{"compound": "MoTa5(100) slab", "space_group": "C2/m", "system": "4.9 Å thick", "method": "r2SCAN+SOC", "theoretical E_g [eV]": 0.00}
{"compound": "Bi2Pd5Sr", "space_group": "Immm", "method": "HSE06", "theoretical E_g [eV]": 0.00}
{"compound": "Zr3S2Se4", "space_group": "C2/m", "method": "r2SCAN+D3(BJ)", "theoretical E_g [eV]": 0.70}
{"compound": "Y3MnAl3SiGe", "space_group": "P-6", "method": "MS2", "theoretical E_g [eV]": 0.00}
{"compound": "AuNi3Sb8", "space_group": "R-3", "method": "r2SCAN+rVV10", "theoretical E_g [eV]": 0.00}
{"compound": "Sn2Ni2Cu3Ag(11-20) slab", "space_group": "R-3m", "system": "10.7 Å thick", "method": "HSE06", "theoretical E_g [eV]": 0.00}
{"compound": "MnP-type palladium monosilicide(110) slab", "system": "4.4 Å thick", "method": "HSE06", "theoretical E_g [eV]": 0.00, "lab value": "bulk PdSi (B31, Pnma): band gap 0 eV (a metal, no gap)"}
{"compound": "IrY2Si(010) slab", "space_group": "Amm2", "system": "10.3 Å thick", "method": "PBEsol", "theoretical E_g [eV]": 0.00}
{"compound": "Mg3RhPt2", "space_group": "P-3m1", "system": "(10-10) surface, 11.4 Å film", "method": "HSE06", "theoretical E_g [eV]": 0.00}
{"compound": "ZnAgAu2(11-20) slab", "space_group": "R-3m", "system": "13.1 Å thick", "method": "PBEsol", "theoretical E_g [eV]": 0.00}
{"compound": "Ni4Ir(110) slab", "space_group": "I4/m", "system": "11.9 Å thick", "method": "HSE06", "theoretical E_g [eV]": 0.00}
{"compound": "CoAuS2(010) slab", "space_group": "P2/c", "system": "16.6 Å thick", "method": "HSEsol", "theoretical E_g [eV]": 0.63}
{"compound": "Pd8Cd7AuBi2", "space_group": "C2", "method": "HSE06", "theoretical E_g [eV]": 0.00}
{"compound": "Ag2AsSe3", "space_group": "Imm2", "system": "(100) surface, 9.1 Å film", "method": "r2SCAN", "theoretical E_g [eV]": 0.76}
{"compound": "Ti3Cu2", "space_group": "I4/mmm", "system": "(110) surface, 4.3 Å film", "method": "HISS", "theoretical E_g [eV]": 0.00}
{"compound": "YNi2CuGa4", "space_group": "R-3m", "method": "PBEsol", "theoretical E_g [eV]": 0.00}
{"compound": "La6SbTe3S2", "space_group": "C2/m", "method": "HSE06", "theoretical E_g [eV]": 0.00}
{"compound": "Pd2CaPAs", "space_group": "I4mm", "method": "r2SCAN", "theoretical E_g [eV]": 0.00}
{"compound": "NbHf4S10", "space_group": "C2/m", "system": "freestanding sheet, 2L", "method": "HSE06+D3(BJ)", "theoretical E_g [eV]": 0.00}
{"compound": "InScYN3", "space_group": "P4/nmm", "method": "r2SCAN", "theoretical E_g [eV]": 0.89}
{"compound": "AgRb2Cl7(010) slab", "space_group": "C2/m", "system": "10.3 Å thick", "method": "PBEsol", "theoretical E_g [eV]": 0.79}
{"compound": "ordered CdSe0.6Te0.4(100) slab", "space_group": "I-4m2", "system": "8.8 Å thick", "method": "r2SCAN", "theoretical E_g [eV]": 1.62, "lab value": "CdSe0.6Te0.4 (hexagonal, P63mc): band gap 1.55 eV (film, optical absorption)"}
{"compound": "NiAs-type aluminum phosphide(10-10) slab", "system": "12.4 Å thick", "method": "HSE12", "theoretical E_g [eV]": 0.00, "lab value": "bulk AlP (zincblende, F-43m): band gap 2.43 eV (300 K, indirect)"}
{"compound": "Mg2Sc2Co", "space_group": "I4/mmm", "system": "(001) surface, 10.0 Å film", "method": "HSE06", "theoretical E_g [eV]": 0.00}
{"compound": "Au2SbTe(11-20) slab", "space_group": "R-3m", "system": "6.1 Å thick", "method": "PBEsol", "theoretical E_g [eV]": 0.00}
{"compound": "CuSbS2", "space_group": "C2/c", "system": "(110) surface, 4.9 Å film", "method": "HSE06", "theoretical E_g [eV]": 1.30, "lab value": "bulk CuSbS2 (phase not stated): band gap 1.55 eV (300 K, indirect, optical absorption)"}
{"compound": "OsMgO4(010) slab", "space_group": "Cmmm", "system": "13.0 Å thick", "method": "r2SCAN", "theoretical E_g [eV]": 0.00}
{"compound": "ordered Ba0.5Sr0.5Se0.5Te0.5(11-20) slab", "space_group": "R3m", "system": "9.3 Å thick", "method": "PBEsol", "theoretical E_g [eV]": 1.70}
{"compound": "α-copper pyrovanadate(010) slab", "system": "15.2 Å thick", "method": "HISS", "remark": "not the ground state", "theoretical E_g [eV]": 3.52, "lab value": "bulk Cu2V2O7 (Fdd2): band gap 2.13 eV (powder, diffuse reflectance)"}
{"compound": "CdBeSeTe", "space_group": "P3m1", "method": "evGW@r2SCAN", "theoretical E_g [eV]": 2.68}
{"compound": "CuY2O4", "space_group": "I4/mmm", "method": "HISS", "theoretical E_g [eV]": 0.00}
{"compound": "Cs2Al2P2S", "space_group": "C2/m", "system": "(010) surface, 5.9 Å film", "method": "WC", "theoretical E_g [eV]": 1.46}